Compound & Symmetry & Functional & Formation energy from the elements [eV/atom] & experiment \\
\hline
spinel Cr2CuTe4 & - & PBE & -0.2 & - \\
KMnO4 & I-42m & PBE & -1.6 & KMnO4 (Pnma): formation enthalpy = -1.405 eV/atom (298 K) \\
orthorhombic Cu4AsTe3 & Pmm2 & r2SCAN & 0.0 & - \\
orthorhombic Li5CsO3 & Pmma & PBE & -1.6 & - \\
orthorhombic MnSiB & Pmn2_1 & PBE & -0.1 & - \\
rhombohedral LiSbBr6 & R-3 & r²SCAN+rVV10 & -0.7 & - \\
rhombohedral YbGdON & R3m & r2SCAN & -2.5 & - \\
tetragonal NpTe2 & P4/nmm & r²SCAN+rVV10 & -1.2 & - \\
tetragonal TiCaSrO4 & P4/nmm & r2SCAN & -3.3 & - \\
hexagonal Cu2La3Br2 & P-6m2 & r2SCAN & -1.0 & - \\
tetragonal NiGeI & P4/nmm & r²SCAN+rVV10 & 0.2 & - \\
tetragonal OsSrB & P4/mmm & r2SCAN & 0.6 & - \\
tetragonal MoB2O6 & I4_1 & PBE & -2.1 & - \\
Ca3SiH2 & Cmcm & r²SCAN+rVV10 & -0.6 & - \\
orthorhombic TaTi2C2 & Fddd & r2SCAN & -0.9 & - \\
hexagonal BiLi6H2I & P6_3/mmc & r²SCAN+rVV10 & -0.7 & - \\
tetragonal silicon diarsenide (SiAs2) & P-42m & r²SCAN+rVV10 & 0.0 & SiAs2 (Pbam): formation enthalpy = -11.1 kJ/mol (298 K, direct synthesis drop calorimetry) \\
tetragonal AgRh5Sc2B2 & P4/mmm & r2SCAN & -0.7 & - \\
rhombohedral CdYCsSe3 & R3m & r2SCAN & -1.6 & - \\
monoclinic germanium(IV) chloride (GeCl4) & P2_1/c & HSEsol & -1.0 & - \\
LiF & P63/mmc & HSE06 & -3.1 & LiF (rock salt, Fm-3m): formation enthalpy = -616 kJ/mol \\
rhombohedral B2CN2 & R3m & r2SCAN & -1.0 & - \\
rhombohedral SiBrF3 & R3m & rev-vdW-DF2 & -2.5 & - \\
tetragonal PtTi3O & I4/mcm & r2SCAN & -1.6 & - \\